Simulation summary

rhombohedral MgFeO$_{3}$ (R$\bar{3}$, #148) was studied in DFT-PBEsol, where its volume per atom equals 9 Å3/atom.

Within PET-OMat-S (machine-learned potential), Cd5HgSe6 (P3m1) is found to have a volume per atom of 30 Å3/atom.

tetragonal MgCu$_{2}$O$_{4}$ (I4$_{1}$/a, #88) (pressure: 1.5 GPa) was studied in WC, where its volume per atom equals 10 Å3/atom.

Within DFT-PBE, cubic K$_{2}$HfF$_{6}$ (Fm$\bar{3}$m, #225) is found to have a volume per atom of 19 Å3/atom.

orthorhombic AuCuSn$_{2}$ (Imm2, #44) (uniaxial strain ∥ [010]: -0.5%) was studied in MACE-MPA-0 (machine-learned potential), where its volume per atom equals 22 Å3/atom.

Within AM05, orthorhombic ordered CdS$_{0.75}$Se$_{0.25}$ (Amm2, #38) (uniaxial strain ∥ [010]: -1.5%) is found to have a volume per atom of 25 Å3/atom.

MgGeO3 (P4mm) was studied in PET-OMAD-S+D3(BJ) (machine-learned potential), where its volume per atom equals 11 Å3/atom. Experiment gives MgGeO3 (C2/c) a volume of 10.88 Å³/atom (293 K, diffraction).

tetragonal Bi$_{2}$ScAlO$_{6}$ (P4/mmm, #123) was studied in DFT-PBEsol, where its volume per atom equals 12 Å3/atom.

Within MACE-MPA-0 (machine-learned potential), tetragonal AlTiNbO$_{6}$ (P4$_{2}$nm, #102) is found to have a volume per atom of 11 Å3/atom.

Within DFT-PBE, hexagonal Ni$_{2}$In (P6$_{3}$/mmc, #194) (pressure: 6 GPa) is found to have a volume per atom of 14 Å3/atom. In experiments on Ni2In (P63/mmc) at ambient pressure, the volume is 13.56 Å³/atom (diffraction).

FeAu7 (Im-3m) was studied in DFT-PBE, where its volume per atom equals 17 Å3/atom.

Pt3IrAl4 (R3) was studied in r2SCAN+rVV10, where its volume per atom equals 14 Å3/atom.

Within PET-MAD-S 1.6+D3(BJ) (machine-learned potential), hexagonal Ta$_{3}$SeI$_{7}$ (P6$_{3}$mc, #186) (pressure: 4 GPa) is found to have a volume per atom of 28 Å3/atom.

rocksalt ZrC was studied in DFT-PBEsol (remark: doubtful), where its volume per atom equals 13 Å3/atom. In experiments on ZrC (Fm-3m), the volume is 12.98 Å³/atom (298 K, diffraction).

Within DFT-r2SCAN, fluorite ThO$_{2}$ ((001)-plane biaxial strain: -2%) is found to have a volume per atom of 14 Å3/atom. Experiment gives unstrained ThO2 (Fm-3m) a volume of 14.63 Å³/atom (diffraction).

Cd2WGeO6 (R3) was studied in DFT-PBE, where its volume per atom equals 13 Å3/atom.